Simulation summary

Task: estimate the r²SCAN result for scheelite-type SrMoO4 (I41/a).
Answer: formation energy -2.77 eV per atom
As measured, SrMoO4 (I41/a) has a formation enthalpy of -370.3 kcal/mol (298 K).

Q: What does PBEsol+D3(BJ) give for monoclinic Al2As3Ga4NP2 (C2) (remark: doubtful: it includes the strain energy of another functional's geometry)?
A: The energy of mixing from Ga2AlAs2P and Ga2AlN2P in the I-4m2 structure is 44.44 meV/atom.

Task: estimate the GGA-PBEsol result for N substituting for O (site 2 of 7) in La2Ti2O7 (Cmc21) (7.14% N).
Answer: computed widest gap near the Fermi level 1.400 eV and computed gap between filled and empty levels 0.102 eV
Experimentally, undoped La2Ti2O7 (monoclinic perovskite, P21) has a band gap of 3.8 eV.

Task: estimate the r²SCAN result for the (110) surface plane of cubic MoRuSi (F-43m) (8.1 Å film).
Answer: work function 4.38 eV

Task: estimate the GGA-PBEsol result for WRuO4 (P-421m).
Answer: formation energy -1.67 eV per atom

Task: estimate the BLYP result for O incorporated on the N sublattice in a sheet of boron nitride (1 in 16).
Answer: work function 1.60 eV

Task: estimate the revPBE result for the (100) surface plane of tetragonal rutile tin(IV) oxide (4.8 Å film).
Answer: ionization potential 7.89 eV
When SnO2 (P42/mnm) is measured, the ionisation energy is 8.6 eV.

Q: What does GGA-PBEsol give for the (100) surface plane of orthorhombic B3NP2 (Imm2) (4.5 Å film)?
A: The work function is 5.65 eV.

Q: What does PBE0@PBE give for the (0001) surface plane of phenacite-type trigermanium tetranitride (4.6 Å film)?
A: The electron affinity is 4.93 eV.

Q: What does GGA-PBE give for the (110) surface of CsCl-type RuSi (Pm-3m) (4.2 Å film)?
A: The work function is 4.77 eV.

Q: What does PBE+D3(BJ) give for monoclinic BiS3Sb3Te3 (Cm)?
A: The volume is 27.6 Å³ per atom.

Task: estimate the GGA-PBEsol result for the (100) surface plane of anatase hafnium(IV) oxide (6.0 Å film).
Answer: surface energy 1.19 J/m²

Task: estimate the EAM (force field) result for hexagonal AgNi (P-6m2).
Answer: volume 14.5 Å³ per atom

Task: estimate the GGA-PBE result for a neutral missing Ta atom in M'-yttrium orthotantalate (P2/c) (24-atom cell).
Answer: mean outward shift of the defect site's first shell of neighbours 0.195 Å and largest shift of a host atom 0.342 Å

Q: What does HSE03 give for monoclinic Ba2InTe5Y (P2_1)?
A: The computed widest gap near the Fermi level is 1.276 eV and the computed gap between filled and empty levels is 1.276 eV.
As measured, Ba2InTe5Y (Cmc21) has a band gap of 1.36 eV (powder, diffuse reflectance).

Task: estimate the HSE06@PBE result for a sheet of 2H-WSSe (P63mc) (1 layer).
Answer: computed smallest direct gap 2.226 eV
Experimentally, WSSe (alloy, P63/mmc) has an optical gap of 1.77 eV (1 layer, micro-photoluminescence peak).

Task: estimate the GGA-PBE result for the (10-10) surface of ScNbInC (P63mc) (14.1 Å film).
Answer: mean distance to the nearest neighbour 2.399 Å, distance between the film's outermost nuclei 13.26 Å and shortest distance between two atoms 2.078 Å

Q: What does r²SCAN give for As incorporated on the Ge sublattice in cubic C5Ge3 (P-43m) (1 in 24)?
A: The substitution energy is 1.98 eV.

Q: What does GGA-PBE give for the (010) surface plane of orthorhombic GeSi4Sn (Imm2) (8.0 Å film, hydrogen-capped)?
A: The electron affinity is 3.62 eV.

Task: estimate the MACE-MPA-0 (machine-learned potential) result for rhombohedral AgIrLa2Sb2 (R3m) (remark: without LO-TO splitting).
Answer: highest zone-center phonon frequency 138 cm⁻¹

Q: What does GGA-PBEsol give for monoclinic Al3BGaInP6 (Cm)?
A: The bulk modulus is 88 GPa.

Q: What does SevenNet-0+D3(BJ) (machine-learned potential) give for Se incorporated on the N sublattice (site 3 of 6) in trigonal ordered Ga0.5Al0.5N (P3m1) (1 in 24)?
A: The substitution energy is 4.39 eV.

Task: estimate the GGA-PBE result for I incorporated on the S sublattice (site 2 of 4) in hexagonal cadmium monosulfide (P6_3mc) (1 in 24).
Answer: lattice constant a 4.224 Å, lattice constant c 27.61 Å, mean distance from the doped site to its 4 nearest neighbours 3.027 Å and change in volume per atom 2.463 %

Q: What does GGA-PBEsol give for a neutral N vacancy (next to 4 Al) in In3GaAl2N6 (P3m1) (36-atom cell)?
A: The computed widest gap near the Fermi level is 0.611 eV and the computed gap between filled and empty levels is 0.000 eV.

Q: What does HSE06@PBE give for a neutral missing O atom (next to 3 Al and 1 Mg) in cubic ordered Mg0.5Cd0.5Al2O4 (F-43m) (28-atom cell)?
A: The computed widest gap near the Fermi level is 2.564 eV and the computed gap between filled and empty levels is 2.564 eV.

Q: What does PBE+D3(BJ) give for a neutral missing Te atom (3-fold site) in rhombohedral SSb2Te2 (R3m) (35-atom cell)?
A: The mean outward shift of the defect site's first shell of neighbours is -0.114 Å and the largest shift of a host atom is 0.183 Å.

Task: estimate the GGA-PBE result for the (010) surface plane of orthorhombic ordered Sn0.5Si0.5O2 (Cmmm) (12.9 Å film).
Answer: ionization potential 7.13 eV

Q: What does GGA-PBE give for the (110) surface plane of tetragonal CNNbTi (P4/mmm) (6.6 Å film)?
A: The density of states within about 0.2 eV of the Fermi level is 0.409 states/eV per atom.

Q: What does GGA-PBEsol give for the (100) surface of WPt3 (I4/mmm) (5.9 Å film)?
A: The computed band gap is 0.00 eV.

Task: estimate the GGA-PBEsol result for the (110) surface plane of tetragonal CoFe2Pd (P4/mmm) (3.8 Å film).
Answer: surface energy 2.32 J/m²

Task: estimate the GGA-PBEsol result for Hg incorporated on the Cd sublattice (site 2 of 3) in monoclinic ordered Mg0.4Cd0.6Te (Cm) (1 in 9).
Answer: lattice constant a 7.938 Å, lattice constant b 4.583 Å, lattice constant c 18.82 Å, mean distance from the doped site to its 4 nearest neighbours 2.820 Å and change in volume per atom 0.068 %

Task: estimate the GGA-PBE result for a (11-20) surface slab of ordered Sc0.5Al0.5N (about 8 Å thick ({110} on the underlying cubic axes)).
Answer: electron affinity 2.95 eV